Simulation summary

At the r2SCAN+rVV10 level, V4N (space group Pm-3m) (-1% biaxial strain in the (110) plane) shows a density of states within about 0.2 eV of the Fermi level of 1.070 states/eV per atom, an energy relative to the unstrained cell of -1.294 meV/atom and a mean in-plane stress, positive in tension of 0.875 GPa.
According to OFR2, V4Fe5Ga (space group P4/mmm) has a magnetic moment of 0.26 μB/atom.
At the DFT (r2SCAN) level, F2 K1 O8 Rb1 Se2 (space group P1) shows a calculated smallest direct gap of 3.549 eV.
At the DFT (r2SCAN) level, C1 Co2 (space group Pnnm) (-0.8% uniaxial strain along [001]) shows a longest distance from C to its first shell of neighbours of 1.889 Å and a mean transverse strain of 0.258 %.
At the mBEEF level, As1 Ga1 In4 P4 (space group I$\bar{4}$m2) shows a volume of 25.2 Å³/atom.
According to SevenNet-0 (machine-learned potential), C4 Cu2 K1 Rb1 (space group P4/mmm) has a formation energy of 0.19 eV/atom.
At the r2SCAN+D3(BJ) level, As1 Cl2 F1 (space group Cm) (remark: doubtful: it relaxed to a cell whose proportions differ from the given one's by over 8%) shows a formation energy of -1.31 eV/atom.
According to r2SCAN+SOC, O6 Pt3 Tc1 (space group Cmmm) (+3% biaxial strain in the (010) plane) has a calculated band gap of 0.00 eV.
At the hybrid DFT (HSE06) level, Nb6 Re7 (space group R$\bar{3}$m) shows a density of states within about 0.4 eV of the Fermi level of 0.725 states/eV per atom.
At the DFT (r2SCAN) level, Al3 Cu1 Pt4 (space group Pmmm) (at 1.5 GPa) shows a volume of 13.9 Å³/atom.
According to DFT-PBEsol, NaLi3ZrSe2S2 (space group Cmm2) has a volume of 25.7 Å³/atom.
According to DFT (r2SCAN), La2 Ni3 Sb4 Zn1 (space group P$\bar{4}$m2) (remark: doubtful: it includes the strain energy of another functional's geometry) has a formation energy of -0.68 eV/atom.
At the N12 level, In2B2PSb3 (space group P-4m2) shows a lowest optical phonon at the zone centre (negative if imaginary) of 27.30 cm⁻¹.
As measured, C14H8N2Se3 (Pca21) at ambient pressure has a volume of 12.67 Å³/atom (296 K, diffraction). According to PET-OMat-S+D3(BJ) (machine-learned potential), C14H8N2Se3 (space group Pca21) (at 4 GPa) has a volume of 10.2 Å³/atom.
According to DFT (LDA), Hf2Pb (space group I4/mcm) (remark: doubtful) has a density of states within about 0.2 eV of the Fermi level of 0.387 states/eV per atom.
At the MACE-MPA-0 (machine-learned potential) level, In2Al4PSb5 (space group Cm) (-2.4% biaxial strain in the (001) plane) shows a volume of 29.2 Å³/atom.
According to PET-OMat-S (machine-learned potential), Au5 Co1 Fe3 Ni1 (space group Pm) has a shear modulus (Hill average) of 40.08 GPa, a Young's modulus (Hill average) of 110.1 GPa, a Poisson's ratio (Hill average) of 0.373, a longitudinal speed of sound in a polycrystal of 3.745 km/s, a transverse speed of sound in a polycrystal of 1.683 km/s and an elastic Debye temperature of 229.7 K.
At the DFT-PBEsol level, Bi1 Cu1 Pd1 S1 Se1 (space group Cmc2$_{1}$) shows a density of states within about 0.2 eV of the Fermi level of 0.552 states/eV per atom.
According to SevenNet-0 (machine-learned potential), Mo1 Ru1 V6 (space group P4/mmm) has a lowest optical phonon at the zone centre (negative if imaginary) of 81.44 cm⁻¹.
Experimentally, Mn2 O3 (ζ, perovskite, P-1) has a band gap of 0.45 eV (direct). At the DFT (r2SCAN) level, Mn2 O3 (space group R$\bar{3}$c) (remark: doubtful: this method may have relaxed the cell to another structure than the given one) shows a calculated band gap of 1.00 eV.
As measured, TiCr2 (P63/mmc) at ambient pressure has a volume of 14.05 Å³/atom (diffraction). According to DFT (r2SCAN), C14 TiCr2 (space group P63/mmc) (at 3 GPa) has a volume of 13.1 Å³/atom.
At the PBEsol+DMFT level, Nb1 Si2 Zr2 (space group P4/mbm) (-2.4% uniaxial strain along [110]) shows a largest lasting moment of a d shell in the paramagnet of 0.054 μB, a largest instantaneous moment of a d shell of 1.743 μB and a mass enhancement of the quasiparticles of 1.053.
In the lab, BaZrO3 (Pm-3m) shows a volume of 14.73 Å³/atom (diffraction). According to rigid-ion Morse (force field), BaZrO3 (space group I4/mcm) (remark: doubtful) has a volume of 14.8 Å³/atom.
According to r2SCAN+rVV10, Ag3 La2 Ni1 (space group Pmm2) has a formation energy of -0.22 eV/atom.